DFT results

When SiSn (P3m1) is calculated with GFN1-xTB (tight binding), the volume is 28 Å³ per atom.
We ran PBEsol on Sr2AuZn2Sb3 (P63/mmc) (at 0.5 GPa) and found that its volume is 27 Å³ per atom.
When Sc3Zn4Si4 (Immm) (uniaxial strain ∥ [010]: -2.4%) is calculated with r2SCAN, the density of states within about 0.4 eV of the Fermi level is 0.411 states/eV per atom, the energy relative to the unstrained cell is 4.057 meV/atom and the uniaxial stress, positive in tension is -3.211 GPa.
We ran MACE-MPA-0 (machine-learned potential) on MnIr2Ga4 (R-3m) and found that its shear modulus (Hill average) is 32.08 GPa, its Young's modulus (Hill average) is 89.54 GPa, its elastic constant C11 is 210.9 GPa, its elastic constant C12 is 135.6 GPa, its elastic constant C13 is 91.47 GPa and its elastic constant C33 is 227.2 GPa.
We ran WC on TaFe (Pm-3m) (UUDD spin arrangement) (remark: doubtful) and found that its energy relative to the parallel start is 63.81 meV per Fe atom.
We ran PET-OMat-S (machine-learned potential) on VCl3 (C2/m) (remark: doubtful: it includes the strain energy of another functional's geometry) and found that its energy of formation is -1.4 eV per atom. Experimentally, VCl3 (R-3) has a formation enthalpy of -580.7 kJ/mol (298 K).
When C3S8 (P-1) is calculated with optPBE-vdW, the computed smallest direct gap is 1.579 eV.
When TaW2Al (Fm-3m) is calculated with HSE06, the computed band gap is 0.0 eV.
We ran PET-MAD-S 1.6 (machine-learned potential) on BeHg2SSe2 (Cmc2_1) and found that its energy of formation is -0.5 eV per atom.
We ran PBEsol on LuCoGa5 (P4/mmm) (uniaxial strain ∥ [110]: -1.6%) and found that its computed band gap is 0.0 eV. In experiments on unstrained LuCoGa5 (P4/mmm), the band gap is 0 eV (a metal, no gap).
When ordered InSb0.6As0.4 (C2) is calculated with PET-OMat-S (machine-learned potential), the elastic Debye temperature is 202.0 K.
We ran r2SCAN+rVV10 on WSTe (Cm) and found that its volume is 22 Å³ per atom.
When Nb2WS2Se4 (P3m1) is calculated with GFN1-xTB (tight binding), the density of states within about 0.2 eV of the Fermi level is 1.051 states/eV per atom.
We ran vdW-DF2 on PtPdAgGa (P4mm) and found that its energy of formation is -0.3 eV per atom.
When AgMn2GaSe4 (I-42m) is calculated with HSE06 (remark: not the ground state), the computed band gap is 1.6 eV.
We ran MACE-MPA-0+D3(BJ) (machine-learned potential) on RbGaAsH (P6_3mc) and found that its elastic constant C44 is 22.36 GPa, its Poisson's ratio (Hill average) is 0.246, its longitudinal speed of sound in a polycrystal is 3.784 km/s, its transverse speed of sound in a polycrystal is 2.197 km/s and its elastic Debye temperature is 256.1 K.
We ran HSE06 on MnNiSeS3 (Cm) and found that its computed band gap is 0.0 eV.
When Ca3YTe4 (Cmmm) is calculated with HSE06, the density of states within about 0.2 eV of the Fermi level is 0.245 states/eV per atom.
When CoAg3 (Pm-3m) is calculated with r2SCAN+rVV10, the density of states within about 0.2 eV of the Fermi level is 0.312 states/eV per atom and the largest spin moment on one atom is 1.995 μB.
When HfTaCSi (R3m) is calculated with LDA, the volume is 14 Å³ per atom.
We ran SevenNet-0 (machine-learned potential) on Sr2ZrPbO6 (C2/m) and found that its volume is 15 Å³ per atom.
When BaTiH4 (R-3m) is calculated with HSE06, the lowest optical phonon at the zone centre (negative if imaginary) is 92.73 cm⁻¹.
We ran HSE06 on Ca2V3O8 (C2/m) and found that its computed band gap is 2.5 eV.
When Sr2HgAsSb (Cmc21) (+1% biaxial strain in the (001) plane, other dimensions held) is calculated with evGW0@r2SCAN, the computed smallest direct gap is 0.296 eV.
We ran HSE06 on AlBiSe (Pnma) (at the lattice parameters of AlBiTe) and found that its computed band gap is 1.6 eV.
When LaZn2SbAs (P4/nmm) is calculated with HSE12s, the density of states within about 0.2 eV of the Fermi level is 0.328 states/eV per atom.
When V3Pb (Cmcm) is calculated with PBEsol, the lowest optical phonon at the zone centre (negative if imaginary) is 72.88 cm⁻¹.
We ran PBEsol on SrTa2O6 (P4/mmm) and found that its shear modulus (Hill average) is 97.71 GPa, its Young's modulus (Hill average) is 254.1 GPa, its elastic constant C11 is 450.7 GPa, its elastic constant C12 is 62.55 GPa and its elastic constant C13 is 111.2 GPa.
When MgSn2PbTe4 (P2/m) is calculated with PBE0, the computed smallest direct gap is 1.212 eV.
We ran HSE06 on Rb2KCrI6 (P-3m1) and found that its energy of formation is -1.3 eV per atom.
We ran PBEsol on Nb3Mn (P4/nmm) (remark: not the ground state) and found that its net moment is 0.2 μB per atom.
When Ag2SnCl6 (R-3) is calculated with RS-DDH, the computed band gap is 4.0 eV.